We ran hybrid DFT (HSE06) on orthorhombic PdK$_{2}$TeSe (Imm2) and found that its calculated smallest direct band-gap energy E$_{g}$,dir is 2.12 eV.
When NaYMg2Cd4Te8 (P-3m1) is calculated with r2SCAN+rVV10, the cell volume per atom is 33.6 Å3/atom.
When cubic FeSeS (P2$_{1}$3) is calculated with hybrid DFT (HSE06), the calculated E$_{g}$ is 1.78 eV.
We ran TASK on monoclinic ordered Sc$_{0.25}$Ga$_{0.75}$N (Cm) and found that its calculated offset of the lowest direct gap above the band gap from the TASK meta-GGA is 0.09 eV.
We ran r2SCAN+rVV10 on monoclinic potassium sodium copper sulfide KNaCu$_{6}$S$_{4}$ (Cm) and found that its shear modulus G is 20 GPa and its Young's modulus (Y) is 53 GPa.
We ran DFT (r2SCAN) on orthorhombic ordered Ga$_{0.5}$Al$_{0.5}$I$_{2}$ (Pna2$_{1}$) and found that its bulk modulus is 6 GPa.
When the (10$\bar{1}$0) face of rhombohedral Sc$_{3}$Ru$_{3}$RhSn intermetallic (R$\bar{3}$m) is calculated with DFT (r2SCAN), the surface energy per unit area is 2.27 J/m².
When hexagonal V$_{2}$Be$_{3}$Zn intermetallic (P6$_{3}$/mmc) is calculated with DFT-PBEsol, the magnetic moment is 0.00 Bohr magnetons per atom.
We ran r2SCANh on monoclinic MgLi$_{3}$GeP$_{3}$ (Cc) and found that its ΔH$_{f}$ is -0.63 eV per atom.
When Mg4HgSiB4 (P-6m2) is calculated with DFT (r2SCAN), the intermediate principal plasma energy normalized to the largest is 1, the solar absorptivity of a planar surface is 30 %, the daylight transmittance at a film thickness of 10 nm is 36 %, the −ε$_{1}$/ε$_{2}$ at 633 nm is 1.09, the spectral reflectance at 633 nm is 68 % and the reflectance difference between polarizations at 633 nm is 41 points.
We ran G0W0@r2SCAN on monoclinic SnCa$_{2}$GeTe$_{4}$ (Pm) (start: r²SCAN, carriers: holes) and found that its single-shot GW effective mass of holes in the lightest direction is 0.12 m₀, its one-shot GW effective mass of holes in the heaviest direction is 0.50 m₀, its assured hole density-of-states effective mass (G0W0) is 0.23 m₀, its N$_{v}$*K* (holes, G_0W_0) is 1.2 and its assured p-type complexity factor calculated with G0W0 is 1.1.
We ran DFT (r2SCAN) on CaNi3O5 (P21/m) and found that its ΔH$_{f}$ is -1.58 eV per atom.
When beta-brass (CuZn) (Pm-3m) is calculated with DFT (r2SCAN), the cell volume per atom is 12.4 Å3/atom. Measurements on it find a volume of 12.77 Å³/atom (diffraction).
When Pt2WO4 (C2/c) is calculated with DFT (r2SCAN), the bulk modulus is 135 GPa.
We ran DFT (r2SCAN) on rhombohedral zinc silicide Zn$_{4}$Si (R$\bar{3}$m) and found that its calculated E$_{g}$ is 0.00 eV.
We ran r2SCAN+U on triclinic manganese gallium vanadium oxide MnGaV$_{2}$O$_{8}$ (P$\bar{1}$) (remark: without LO-TO splitting) and found that its top zone-centre optical mode is 968 cm-1.
We ran DFT-PBEsol on trigonal In$_{2}$Ti$_{4}$CN (P$\bar{3}$m1) and found that its bulk modulus is 144 GPa.
When cubic LiNiGa$_{2}$ intermetallic (Fm$\bar{3}$m) is calculated with r2SCAN+rVV10, the magnetic moment is 0.00 Bohr magnetons per atom.
When cubic MgNi$_{2}$Al intermetallic (Fm$\bar{3}$m) is calculated with DFT (r2SCAN), the mass density is 5.60 g/cm3, the decomposition energy (negative if stable) is 33 meV/atom, the atomization energy per atom is 4.04 eV per atom and the density of states at the Fermi level is 0.54 per eV per atom.
When orthorhombic rhenium ruthenium osmium boride ReRuOsB$_{6}$ (Pmn2$_{1}$) is calculated with r2SCAN, with independent particles, the film extinction coefficient at 248 nm is 2.38 and the film RI at 248 nm is 3.11.
When the (10$\bar{2}$) face of monoclinic Ga$_{2}$La$_{2}$PbBaO$_{8}$ (P2$_{1}$) is calculated with DFT (r2SCAN), the surface energy per unit area is 0.93 J/m².
We ran a learned potential, on a structure that the potential relaxed and DFT didn't on CuAu6Ge2 (P-62m) and found that its volume of the MLFF-optimized structure without DFT optimization is 16.30 Å3/atom, its formation energy from a machine-learning potential on its own relaxed structure without DFT relaxation is 0.092 eV per atom and its ΔE$_{MLIP}$ vs. competing phases (MLIP-relaxed, not DFT-relaxed) is 116 meV/atom.
When rhombohedral GaSiAsSe (R3m) is calculated with hybrid DFT (HSE06), the calculated smallest direct band-gap energy E$_{g}$,dir is 1.87 eV.
We ran DFT (r2SCAN) on Li3(O2)2 (P-6m2) (remark: the magnetic order is undecided) and found that its largest atomic magnetic moment is 0.33 μ_B, its magnetization is 0.19 T and its energy of the lowest non-ferromagnetic order relative to the ferromagnetic state is 0.0 meV per magnetic atom.
When C19H52Br (Pmm2) is calculated with DFT (r2SCAN), the reflectance difference between polarizations at 633 nm is 76 points.
When monoclinic niobium technetium nickel boride Nb$_{5}$TcNi$_{2}$B$_{6}$ (Cm) (spin-orbit: if heavy) is calculated with phonons alone in r2SCAN, at 300 K, the ρ$_{ph}$(300 K) from r2SCAN with any SOC correction is 41.65 micro-ohm cm and the conduction-electron mean free path at 300 K calculated with r2SCAN plus any correction for spin-orbit interaction is 4.9 nm.
We ran r2SCAN+D4 on monoclinic ZrTe$_{3}$ (zirconium tritelluride) (P2$_{1}$/m) and found that its mass density is 6.58 g/cm3, its decomposition energy (negative if stable) is -10 meV/atom and its density of states at the Fermi level is 0.30 per eV per atom. In the lab, it shows a density of 6.97 g/cm³.
We ran DFT (r2SCAN) on Gd6WO12 (R-3) and found that its phonon MFP at 50% of cumulative κ$_{L}$ at 300 K from the Boltzmann transport equation with r2SCAN is 46.7 nm and its four-phonon scattering fraction for heat-carrying modes at 300 K from the Boltzmann transport equation with r2SCAN is 7.7 %.
We ran DFT (r2SCAN) on the (0001) face of trigonal Ba$_{3}$Pd$_{2}$ intermetallic (P$\bar{3}$m1) and found that its surface energy per unit area is 0.23 J/m².
We ran DFT (r2SCAN) on monoclinic Mg$_{3}$Sb$_{2}$ (trimagnesium diantimonide) (C2/m) and found that its shear modulus G is 19 GPa and its Young's modulus (Y) is 48 GPa. Experiment gives Mg3Sb2 (P-3m1) a shear modulus of 15.7 GPa (resonant ultrasound spectroscopy) and a Young's modulus of 41 GPa (approximate value).
When trigonal In$_{2}$SeS$_{2}$ (P$\bar{3}$m1) is calculated with r2SCAN+rVV10, the mass density is 5.24 g/cm3, the decomposition energy (negative if stable) is 35 meV/atom and the atomization energy per atom is 3.53 eV per atom.
We ran r2SCAN+U on Bi2CoPdO5 (P2/m) and found that its cell volume per atom is 14.1 Å3/atom.